DFT results

W3B2 [P4/mbm] was studied in r2SCAN, where its cell parameter a equals 6.032 Å and its c-axis length equals 3.155 Å. The point defect Te(Br) in Cs2GeCl5Br [I4mm, #107] (1 out of 4) was studied in r2SCAN, where its cell parameter a equals 7.536 Å, its c-axis length equals 10.12 Å, its mean dopant–nearest-neighbour distance equals 2.635 Å and its per-atom volume change ΔV/V0 equals 1.150 %. Ni4TiZrHfAs4 [Pm, #6] was studied in r2SCAN, where its cell parameter a equals 6.295 Å, its lattice parameter b equals 3.756 Å and its c-axis length equals 7.165 Å. The point defect I(Se) in Ge2S3Se [Cm, #8] (1 out of 6) was studied in r2SCAN+D3(BJ), where its cell parameter a equals 10.77 Å, its lattice parameter b equals 5.951 Å, its c-axis length equals 6.074 Å, its mean dopant-site bond length (CN = 2) equals 2.742 Å and its per-atom volume change ΔV/V0 equals 2.091 %. Within r2SCAN, Co4TaYB4 [P4/mmm, #123] is found to have a cell parameter a of 3.448 Å and a c-axis length of 8.890 Å. Cd2Mg2Se3Te [Cm, #8] was studied in HSE06, where its cell parameter a equals 14.47 Å, its lattice parameter b equals 4.368 Å and its c-axis length equals 7.523 Å. GaY2Si2 [P4/mbm, #127] was studied in r2SCAN, where its cell parameter a equals 6.970 Å and its c-axis length equals 4.235 Å. Within r2SCAN, LuMn6Sn6 [P6/mmm] is found to have a cell parameter a of 5.645 Å and a c-axis length of 9.145 Å. Measurements on it find a = 5.508, c = 8.989 Å (powder X-ray diffraction). Within r2SCAN, cobalt distannide (CoSn2) [I4/mcm, #140] is found to have a cell parameter a of 6.309 Å, a c-axis length of 5.440 Å, a volumetric mass density of 9.089 g/cm³, a nearest-neighbor distance averaged over all atoms of 2.716 Å and an average distance between Sn and its 15 nearest neighbours of 3.140 Å. As measured, it has a = 6.361, c = 5.45 Å (tetragonal). IrCo6Ni [P-6m2] was studied in r2SCAN, where its cell parameter a equals 5.061 Å and its c-axis length equals 4.054 Å. Within r2SCAN+D3(BJ), Al substituting for Pt in SnPtSe4 [P-3m1] (25% Al) is found to have a cell parameter a of 3.772 Å, a mean dopant-site bond length (CN = 6) of 2.560 Å and a per-atom volume change ΔV/V0 of -0.347 %. Within r2SCAN, the point defect Sb(Ti) in a sheet of Ti2ZrHfS8 (1 out of 6) is found to have a cell parameter a of 3.582 Å, a lattice parameter b of 12.41 Å, a z_max − z_min of the atomic positions of 3.049 Å, a mean dopant-site bond length (CN = 6) of 2.572 Å and a per-atom area change ΔA/A0 of 1.486 %. MoW4Nb [Amm2, #38] was studied in r2SCAN, where its cell parameter a equals 4.508 Å, its lattice parameter b equals 3.183 Å, its c-axis length equals 13.50 Å, its volumetric mass density equals 15.84 g/cm³, its nearest-neighbor distance averaged over all atoms equals 2.737 Å and its minimum interatomic distance equals 2.704 Å. Na2CsH3 [Immm, #71] was studied in r2SCAN, where its cell parameter a equals 4.210 Å, its lattice parameter b equals 4.727 Å and its c-axis length equals 11.80 Å. The point defect Ga(Hg) in ZnHg2Cd2S5 [F222, #22] (1 out of 6) was studied in r2SCAN, where its cell parameter a equals 5.771 Å, its lattice parameter b equals 5.789 Å, its c-axis length equals 28.99 Å, its mean dopant-site bond length (CN = 4) equals 2.314 Å and its per-atom volume change ΔV/V0 equals -0.571 %. Within PBEsol, In3AuLa [Fmm2, #42] is found to have a cell parameter a of 6.400 Å, a lattice parameter b of 6.398 Å, a c-axis length of 12.09 Å, a volumetric mass density of 9.132 g/cm³, a nearest-neighbor distance averaged over all atoms of 2.836 Å and an average distance between Au and its 5 nearest neighbours of 2.727 Å.